First-principles data

DFT (r2SCAN) run on Sc3Nb2WC6 (C2/m) (remark: metallic, and in good metals electrons carry most of the heat) finished: bulk over shear modulus = 1.31, longitudinal sound speed = 8.49 km/s, transverse sound speed = 5.22 km/s, mean sound speed = 5.76 km/s, Debye temperature = 759 K, minimum lattice thermal conductivity = 2.1 W/(m K)
DFT (r2SCAN) run on YAuSnS3 (Pnma) finished: field gradient Vzz (Y) = 5.55 ×10²¹ V/m², field gradient's asymmetry (Y) = 0.12, field gradient Vzz (Sn) = -9.44 ×10²¹ V/m², field gradient's asymmetry (Sn) = 0.83
DFT (r2SCAN) run on SrAgZn2 (R3m) finished: states at the Fermi level = 0.49 per eV per atom
hybrid DFT (HSE06) run on FrMnCl3 (P63/mmc) finished: sizes of the largest moments within atomic spheres (Mn) = 4.48 μB
DFT (r2SCAN) run on Pd7Cu4Ga (P-3m1) finished: electrons per atom (filled shells, Pd 4d) = 9.4, band centre from the Fermi level (filled shells, Pd 4d) = -2.67 eV, electrons per atom (filled shells, Cu 3d) = 9.8, band centre from the Fermi level (filled shells, Cu 3d) = -2.20 eV, electrons per atom (filled shells, Ga 4s) = 1.2, band centre from the Fermi level (filled shells, Ga 4s) = -7.25 eV
DFT (r2SCAN) run on AuSnIrSe3 (Cmcm) finished: states at Fermi level with spin-orbit coupling = 0.43 per eV per atom
r2SCAN+U+rVV10 run on Ag2NiBr6 (P21/c) finished: states at the Fermi level per eV per atom of its element (Ag 4d) = 0.44, states at the Fermi level per eV per atom of its element (Ni 3d) = 0.031, states at the Fermi level per eV per atom of its element (Br 4p) = 0.41
DFT (r2SCAN) run on YZn2Ga (P63/mmc) finished: field gradient Vzz (Ga) = -1.99 ×10²¹ V/m², field gradient's asymmetry (Ga) = 0.00, quadrupole coupling size (Ga) = 8.24 MHz, highest NQR line (Ga) = 4.12 MHz
DFT (r2SCAN) run on praseodymium orthoaluminate (Pm-3m) finished: volume = 10.7 Å³ per atom; vs expt.: PrAlO3 (R-3c): volume 10.78 Å³/atom (diffraction)
DFT (r2SCAN) run on Co4InAs3 (Imm2) finished: volume = 14.0 Å³ per atom
r2SCAN+rVV10 run on NbPd2Te3 (P21/m) (remark: metallic, and in good metals electrons carry most of the heat) finished: electronic thermal conductivity by Wiedemann Franz at 300 K (r2SCAN) = 5.6 W/(m K), bulk over shear modulus = 1.93, longitudinal sound speed = 2.87 km/s, transverse sound speed = 1.59 km/s, mean sound speed = 1.77 km/s, Debye temperature = 181 K, minimum lattice thermal conductivity = 0.40 W/(m K)
DFT (r2SCAN) run on NaBa2OsO6 (Fm-3m), 189Os Mössbauer parameters finished: isomer shift against a source of ¹⁸⁹Ir (Os) = -2.00 mm/s, quadrupole coupling (Os) = 0.00 mm/s